Calculated properties

At the AM05 level, IrMoNbTi (F-43m) shows a calculated band-gap energy of 0.00 eV.
According to vdW-DF-cx, Ni₃VSe₄ (P-43m) has a calculated band-gap energy of 0.00 eV.
According to DFT (PBEsol), rocksaline MoMgN₂ (+2% uniaxial strain along [0001]) has a calculated band-gap energy of 0.85 eV.
At the r2SCAN meta-GGA level, Sn2Si2Ge (R3m) (-1.6% uniaxial strain along [0001]) shows a calculated band-gap energy of 0.00 eV.
At the DFT (PBEsol) level, Na₂RbBN₂ (I4/mmm) (on the lattice of KNa2BN2) shows a calculated band-gap energy of 2.30 eV.
According to DSH+SOC, thortveitite-type Sc₂Ge₂O₇ (C2/m) has a calculated band-gap energy of 7.98 eV.
According to HSE06 hybrid DFT, YTe₂ (P4/nmm) has a calculated band-gap energy of 0.00 eV.
According to GLLB-SC, BeGeN₂ (I-42d) (+2.4% biaxial strain in the (001) plane) has a calculated band-gap energy of 4.91 eV. In the lab, unstrained BeGeN2 (Pmc21) shows a band gap of 4.9 eV (powder, diffuse reflectance).
At the HSE06 hybrid DFT level, In4SnO8 (C2/m) (-2.4% uniaxial strain along [001], other dimensions held) shows a calculated band-gap energy of 2.90 eV.
According to DD-PBE0, ZnSrC₂O₆ (R-3) (+1.5% biaxial strain in the (10-10) plane, other dimensions held) has a calculated band-gap energy of 7.98 eV.
According to GW (G0W0 from LDA), B1 BaO has a calculated band-gap energy of 3.38 eV. Experimentally, it has a band gap of 3.8 eV.
At the HSE06 hybrid DFT level, MoCu4Al (Cmmm) shows a calculated band-gap energy of 0.00 eV.
At the DFT-LDA level, InIr₇ (Fm-3m) shows a calculated band-gap energy of 0.00 eV.
According to r2SCAN meta-GGA, MoWTiSi₆ (Fmm2) has a calculated band-gap energy of 0.00 eV.
At the HSE06 hybrid DFT level, BaIrSnO6 (P312) (remark: not the ground state) shows a calculated band-gap energy of 1.29 eV.
According to DFT-LDA, CaSb₂ZrO₆ (R3) has a calculated band-gap energy of 3.21 eV.
At the GLLB-SC level, SnGe₂S₆ (C2/c) shows a calculated band-gap energy of 3.33 eV.
At the HSE06 hybrid DFT level, full-Heusler TiRh₂Mn (on the lattice of MnRh2Ga) shows a calculated band-gap energy of 0.00 eV.
At the HSE06 hybrid DFT level, Al₇P₄Sb₃ (R3m) shows a calculated band-gap energy of 0.85 eV.
At the DFT-LDA level, ordered AlP₀.₆As₀.₂Sb₀.₂ (R3m) (on the lattice of Ga5P3AsSb) (remark: doubtful: the gap is so narrow that the bands may be crossed or inverted) shows a calculated band-gap energy of 0.06 eV.
According to HSE06 hybrid DFT, Pb2HgSSe2 (P3m1) has a calculated band-gap energy of 1.20 eV.
At the GFN1-xTB (tight binding) level, InB₃N₄ (P-4m2) shows a calculated band-gap energy of 0.31 eV.
At the r2SCAN meta-GGA level, ordered In₀.₂₅Ga₀.₇₅P₀.₂₅As₀.₇₅ (R3m) (+1% uniaxial strain along [1-100]) shows a calculated band-gap energy of 0.41 eV.
According to HISS, GaWHf (Imma) has a calculated band-gap energy of 0.00 eV.